## Y<sub>2</sub>Ge<sub>2</sub>Te<sub>5</sub> in P3m1, P3m1 order with 36% unlike pairs
optB88-vdW results
remark: doubtful: it includes the strain energy of another functional's geometry
formation energy from the elements: -0.90 eV per atom

## cubic PbTiO3 in Pm-3m
PBEsol0 results
calculated energy band gap: 3.42 eV

## Na2IrO3 in C2/m
DFT-PBEsol results
cell volume per atom: 11.3 Å³ per atom

## Pb<sub>6</sub>OSe<sub>5</sub> in C2/m
DFT-PBE results
avg. NN distance at the Se site (6 neighbors): 3.113 Å

## germanium(II) selenide (GeSe), freestanding sheet
r2SCAN+rVV10 results
hole effective mass m<sub>h</sub>* harmonically averaged over directions: 0.169 mₑ

## Si<sub>2</sub>CSn in Pmm2, at 5 GPa
DFT-PBEsol results
lattice constant a: 3.163 Å
unit cell dimension b: 3.886 Å
lattice parameter c: 5.366 Å
crystallographic density D<sub>x</sub>: 4.704 g/cm^3
average nearest-neighbor distance: 2.070 Å
shortest Sn nearest-neighbour distance: 2.202 Å

## YInN<sub>2</sub> in P4/mmm, -1% uniaxial strain along [110]
DFT-PBE results
lattice constant a: 3.392 Å
lattice parameter c: 4.827 Å
crystallographic density D<sub>x</sub>: 6.930 g/cm^3
average nearest-neighbor distance: 2.383 Å
shortest Y nearest-neighbour distance: 2.383 Å
distance from yttrium to the furthest atom in its first coordination sphere: 2.414 Å

## Al<sub>2</sub>Cu in P-3m1, +0.5% uniaxial strain along [1-100]
PET-MAD-S 1.6 (machine-learned potential) results
cell volume per atom: 14.3 Å³ per atom
measured: unstrained Al2Cu (I4/mcm): volume = 14.96 Å³/atom (diffraction)